{"compound": "LiSbOS", "space_group": "R3m, no. 160", "method": "DFT-r2SCAN", "harmonic mean of the directional hole effective masses [m_0]": 0.681}
{"compound": "4H-SiC", "space_group": "P63mc", "system": "+3% biaxial strain in the (0001) plane", "method": "DFT (LDA)", "strain energy [meV per atom]": 33.15, "average in-plane normal stress (+ tensile, − compressive) [GPa]": 16.57}
{"compound": "ordered GaTe0.5Se0.5", "space_group": "R3m, no. 160", "method": "PBE+D3(BJ)", "harmonic mean of the directional hole effective masses [m_0]": 0.192, "modulus of rigidity (Hill average) [GPa]": 18.84, "Young's modulus (Voigt–Reuss–Hill average) [GPa]": 46.54, "single-crystal elastic constant C11 [GPa]": 80.53, "single-crystal elastic constant C12 [GPa]": 20.22}
{"compound": "rock-salt niobium mononitride", "method": "DFT (LDA)", "VRH Poisson's ratio": 0.313, "vL (polycrystal) [km s⁻¹]": 7.920, "polycrystalline shear wave velocity [km s⁻¹]": 4.135, "Debye characteristic temperature from elastic data [K]": 630.2, "experiment": "Poisson's ratio 0.26 (sound velocity), Debye temperature 363 K (calorimetric, heat capacity); NbN (hexagonal epsilon-NbN, P63/mmc): longitudinal speed of sound 8.77 km/s (ceramic, 300 K, ultrasonic interferometry), transverse speed of sound 4.91 km/s (ceramic, 300 K, ultrasonic interferometry)"}
{"compound": "barium titanium molybdenum oxide (Ba2TiMoO6)", "space_group": "P4/mmm, no. 123", "method": "PET-MAD-S 1.6 (machine-learned potential)", "min. optical phonon freq. at Γ (imag. as negative) [cm⁻¹]": 97.38}
{"compound": "La2NiP2Se", "space_group": "P-6m2, no. 187", "method": "DFT-PBEsol", "average volume per atom [Å3/atom]": 29.5}
{"compound": "SnSe2 (tin(IV) selenide)", "system": "sheet, on the lattice of SnS2", "method": "rev-vdW-DF2", "electron affinity [eV]": 5.23}
{"compound": "BiBr3 (bismuth tribromide)", "space_group": "P6322, no. 182", "system": "-4.5% biaxial strain in the (0001) plane", "method": "r²SCAN+D3(BJ)", "remark": "doubtful: the result may have an error that comes from the set-up or the analysis", "electron effective mass m* [m_0]": 0.63}
{"compound": "ordered Mg0.75Zn0.25O", "space_group": "R-3m, no. 166", "method": "DFT-PBEsol", "calculated minimum direct band gap [eV]": 3.284}
{"compound": "InSbNP", "space_group": "P3m1, no. 156", "system": "+1% biaxial strain in the (0001) plane", "method": "PBE+D3(BJ)", "lattice parameter a [Å]": 3.659, "lattice constant c [Å]": 7.884, "theoretical density [g/cm3]": 5.113, "mean distance to the closest neighbouring atom [Å]": 2.352, "smallest first-neighbour distance of phosphorus [Å]": 2.572, "longest P bond length in the first coordination shell [Å]": 2.572}
{"compound": "NiPdGeSi", "space_group": "Pm, no. 6", "method": "MACE-MPA-0 (machine-learned potential)", "remark": "without LO-TO splitting", "maximum zone-center phonon frequency (no LO-TO splitting) [cm⁻¹]": 349}
{"compound": "tin mercury sulfide (SnHgS2)", "space_group": "P4/mmm, no. 123", "method": "MACE-MPA-0 (machine-learned potential)", "formation energy [eV/atom]": -0.20}
{"compound": "ordered Ge0.25Si0.75", "space_group": "C2/m, no. 12", "method": "DFT-PBE", "average volume per atom [Å3/atom]": 21.2}
{"compound": "tin molybdenum selenide (SnMoSe4)", "space_group": "Pmma, no. 51", "system": "at 2 GPa", "method": "rVV10", "remark": "doubtful", "near-Fermi-level density of states (DOS, window half-width ≈ 0.4 eV) [states/eV per atom]": 0.412}
{"compound": "FeCo2Pd intermetallic", "space_group": "Pmmm, no. 47", "method": "DFT-PBEsol", "average volume per atom [Å3/atom]": 11.8}
{"compound": "potassium lanthanum titanium oxide (KLaTi2O6)", "space_group": "Amm2, no. 38", "system": "+3% uniaxial strain along [100]", "method": "DFT-PBEsol", "longest Ti bond length in the first coordination shell [Å]": 2.080, "mean strain normal to the load axis [%]": -0.849}
{"compound": "MnTiO2Br2", "space_group": "Pmm2", "system": "+1% biaxial strain in the (001) plane", "method": "vdW-DF", "magnetic moment [μB/atom]": 0.83}
{"compound": "ZrW2Mo intermetallic", "space_group": "P2/m, no. 10", "method": "DFT-PBE", "near-Fermi-level density of states (DOS, window half-width ≈ 0.2 eV) [states/eV per atom]": 0.789, "⟨vF⟩ [10⁵ m/s]": 4.909}
{"compound": "TiTaNb5N7", "space_group": "I4mm", "method": "PET-MAD-S 1.6 (machine-learned potential)", "average volume per atom [Å3/atom]": 10.6}
{"compound": "lutetium gallium oxide (LuGa3O6)", "space_group": "R3, no. 146", "method": "DFT-PBE", "remark": "doubtful", "formation energy [eV/atom]": -2.17}
{"compound": "gallium aluminum nitride (Ga2AlN3)", "space_group": "P3m1, no. 156", "system": "-1.5% uniaxial strain along [11-20]", "method": "PW91", "harmonic mean of the directional hole effective masses [m_0]": 0.476, "strain energy [meV per atom]": 2.194, "uniaxial stress σ (positive in tension) [GPa]": -4.183}
{"compound": "ruthenium silicide (RuSi2)", "space_group": "Fm-3m, no. 225", "system": "on the lattice of CoSi2", "method": "DFT-PBE", "min. optical phonon freq. at Γ (imag. as negative) [cm⁻¹]": 379.4}
{"compound": "ordered GaP0.5Sb0.5", "space_group": "P-4m2, no. 115", "system": "P-4m2 order with 17% unlike pairs", "method": "DFT-PBEsol", "formation energy [eV/atom]": -0.20}
{"compound": "In3Al2NAs4", "space_group": "R3m, no. 160", "method": "DFT-PBE", "remark": "doubtful: it includes the strain energy of another functional's geometry", "formation energy [eV/atom]": -0.16}